Calculated properties

| Formula | Space group | Case | experiment | Functional | Remark | Result |
|---|---|---|---|---|---|---|
| C1 Ge2 | I4/mmm | - | - | rev-vdW-DF2 | - | crystallographic density D$_x$ 5.797 g cm⁻³; nearest-neighbor distance averaged over all atoms 2.415 Å; cell length a 2.902 Å; cell length c 10.70 Å; mean C-site bond distance (CN = 8) 2.415 Å |
| rock-salt InN | Fm-3m | - | InN (P63mc): Debye temperature 660 K (298 K) | LDA | - | Voigt-Reuss-Hill Poisson ratio ν$_{VRH}$ 0.260; longitudinal acoustic velocity (polycrystalline average) 6.243 km s⁻¹; v$_t$ (polycrystal) 3.555 km s⁻¹; Debye temperature from elastic constants 511.6 K |
| MgZn2O3 | P3m1 | - | MgZn2O3 (alloy, P63mc): band gap 3.99 eV (film, optical transmission) | RPBE | - | computed smallest direct gap 1.319 eV |
| rock salt RbH | - | (001) biaxial strain, ε = +0.75% | - | PBE | doubtful: the differences between the cells may be largely numerical noise or rounding | CBM effective mass 0.49 m_e |
| PbMgSe2 | R-3m | - | - | LDA | - | E$_{form}$ -0.8 eV per atom |
| Al2 As1 Ga1 Sb2 | Imm2 | pressure: 3 GPa | - | PBEsol | without LO-TO splitting | highest Γ-point phonon frequency 369 1/cm |
| Zr3Nb2Cr3N8 | Pm | - | - | PBEsol | - | E$_{form}$ -1.2 eV per atom |
| alpha-Sn | Fd$\bar{3}$m | (001) biaxial strain, ε = +0.75% | - | PET-OMat-S (machine-learned potential) | - | strain energy E$_s$ 0.449 meV per atom; average in-plane stress (tensile positive) 0.280 GPa |